Calculated properties

| crystal | space group | case | expt. | functional | remark | result |
|---|---|---|---|---|---|---|
| (1 0 0)-oriented CeRh<sub>2</sub>P<sub>2</sub> surface | P4/nmm | 6.2 Å slab | - | WC | - | work function φ 4.00 eV |
| sodium thiophosphate (Na<sub>3</sub>PS<sub>4</sub>) | - | (001)-cut slab, thickness t ≈ 14 Å (ordered-cell indices), Se substitution at the outermost S sites | - | GGA-PBEsol | - | ionization potential (IP) 5.78 eV |
| Ni7Sn4 | P-6m2 | neutral Ni-on-Sn antisite (11-fold site), 33-atom cell | - | AM05 | - | density of states N(E) averaged over approximately E<sub>F</sub> ± 0.4 eV 0.754 states/eV per atom; electron spin polarization in an energy window around E<sub>F</sub> -1.04 % |
| IrO2 | P42/mnm | (100) surface, 4.5 Å film | - | GGA-PBE | - | work function φ 5.96 eV |
| Mg2Si | Fm-3m | (110) surface, 4.5 Å film | - | PBE+D3(BJ) | doubtful: it includes the strain energy of another functional's geometry | γ<sub>surf</sub> 1.00 J/m2 |
| Sc<sub>3</sub>In<sub>5</sub>BAl<sub>3</sub>N<sub>12</sub> | P31m | - | - | r²SCAN | - | effective mass of electrons 0.20 mₑ |
| tin antimonide (SnSb) | I-4m2 | - | - | optB88-vdW | - | density of states N(E) averaged over approximately E<sub>F</sub> ± 0.2 eV 0.549 states/eV per atom |
| HfSiC<sub>2</sub> | R3m | - | - | GGA-PBE | doubtful | static dielectric constant 16.8 |
| tungsten (W) | Im-3m | - | shear modulus = 152 GPa (single crystal, same in all directions), Young's modulus = 411 GPa (bcc), C11 = 523.3 GPa (single crystal, 298 K), C12 = 204.5 GPa (single crystal, 300 K, adiabatic), C44 = 152.7 GPa (single crystal, 293 K, ultrasonic) | r²SCAN | - | density of states N(E) averaged over approximately E<sub>F</sub> ± 0.4 eV 0.429 states/eV per atom; shear modulus (VRH average) 171.8 GPa; Young's modulus E in the Hill approximation 437.5 GPa; elastic modulus C<sub>11</sub> 568.5 GPa; elastic modulus C<sub>12</sub> 198.2 GPa; elastic modulus C<sub>44</sub> 163.5 GPa |
| (1 1 0)-oriented zinc-blende aluminum nitride surface | - | 4.6 Å slab | AlN (phase not stated): electron affinity = 1.9 eV (clean surface, approximate) | HSE06@PBE | - | electron affinity χ 3.20 eV |
| HfSn<sub>2</sub>S<sub>3</sub>Se<sub>3</sub> | - | two-dimensional structure | - | GGA-PBEsol | doubtful | electron affinity χ 5.53 eV |
| ordered Ta<sub>0.5</sub>Nb<sub>0.5</sub>B<sub>2</sub> | Immm | - | - | revPBE | - | density of states N(E) averaged over approximately E<sub>F</sub> ± 0.4 eV 0.330 states/eV per atom |
| ordered Ba<sub>0.75</sub>Sr<sub>0.25</sub>SiN<sub>2</sub> | Cm | - | - | GGA-PBEsol | - | direction-averaged hole mass m<sub>h</sub> (harmonic mean) 0.777 mₑ; alloy formation enthalpy from the Cmce parent compounds BaSiN<sub>2</sub> and SrSiN<sub>2</sub> 9.038 meV atom⁻¹ |
| GaBP2 | R3m | Zn substituting for Ga, under +1% of biaxial strain in the (0001) plane ({111} on the underlying cubic axes), 1 in 7 | - | optB88-vdW | doubtful: it includes the strain energy of another functional's geometry | substitution energy E<sub>sub</sub> 0.50 eV |
| zirconium ditelluride (ZrTe<sub>2</sub>) | P-3m1 | two-dimensional structure, 2-layer stack | - | PW91 | - | density of states N(E) averaged over approximately E<sub>F</sub> ± 0.2 eV 0.312 states/eV per atom |
| (1 1 0)-oriented TiSnSe<sub>4</sub> surface | Imma | 7.8 Å slab | - | GGA-PBEsol | - | electron affinity χ 5.47 eV |
| ordered In<sub>0.8</sub>Al<sub>0.2</sub>P<sub>0.6</sub>As<sub>0.4</sub> | R3m | - | - | PET-OMat-S (machine-learned potential) | - | mean atomic volume 26.4 Å3/atom |
| In7P5As2 | P1 | - | - | GGA-PBEsol | - | cell parameter a 5.937 angstrom; lattice parameter b 7.272 angstrom; c lattice constant 9.387 angstrom |
| NbW<sub>2</sub>Mo<sub>2</sub> | Fmmm | - | - | GGA-PBEsol | - | density of states N(E) averaged over approximately E<sub>F</sub> ± 0.2 eV 0.493 states/eV per atom |
| ZrTiO4 | P2/c | (001) surface, 10.2 Å film | bulk ZrTiO4 (alloy, Pbcn): band gap = 3.65 eV (diffuse reflectance at room temperature) | HSE | - | theoretical min. direct gap 3.823 eV |
| YNb<sub>2</sub>V<sub>4</sub>Sn<sub>6</sub> | C222 | - | - | r²SCAN | - | mean atomic volume 19.5 Å3/atom |
| (1 0 0)-oriented Ni<sub>2</sub>InSb surface | Pmn2<sub>1</sub> | 7.7 Å slab | - | LDA | - | work function φ 4.71 eV |
| LiCa4GaAs4 | Cm | (010) surface, 6.4 Å film | - | PBE+D3(BJ) | - | ionization potential (IP) 3.57 eV |
| CaFeP<sub>2</sub>O<sub>7</sub> | P-1 | Ca<sub>Fe</sub><sup>0</sup> center, 44-site supercell | - | GGA-PBEsol | - | total magnetic moment per cell 12 μ_B; maximum spin magnetic moment on a single atom 3.351 μ_B |